r2SCAN meta-GGA run on Ti2VN3 (No. 139), Co substituting for vanadium, 1 in 5 finished: cell parameter a = 2.964 Å, lattice constant c = 12.63 Å, mean distance between the dopant and its 6 nearest neighbours = 2.094 Å, volumetric strain based on volume per atom = -0.143 %
SevenNet-0 (machine-learned potential) run on Zn6S4TeSe (No. 146) finished: cell volume per atom = 22.2 A^3/atom
DFT (PBE) run on Ba3CdTa2O9 (P-3m1) finished: cell parameter a = 5.950 Å, lattice constant c = 7.358 Å [measured: a = 5.88, c = 7.21 Å (powder XRD)]
DFT (PBE) run on gaspéite (nickel(II) carbonate), Co substituting for Ni, 1 in 8 finished: cell parameter a = 4.643 Å, lattice constant c = 14.89 Å, mean distance between the dopant and its 6 nearest neighbours = 2.106 Å, volumetric strain based on volume per atom = 0.385 %
MACE-MPA-0 (machine-learned potential) run on theta-Al2Cu (No. 140), Pt substituting for Cu, 1 in 8 finished: substitution energy E_sub = -1.90 eV
DFT-LDA run on CuGaSSe (Cc), (010) surface, 11.7 Å film finished: ionization potential = 5.34 eV
SevenNet-l3i5 (machine-learned potential) run on PbGe3O8 (No. 71), neutral O vacancy (site 1 of 3), 24-atom cell, from the pure elements finished: defect formation enthalpy ΔH_f = 1.56 eV
r2SCAN meta-GGA run on epsilon-Au3In, (100) surface plane, 4.7 Å film finished: calculated band gap = 0.00 eV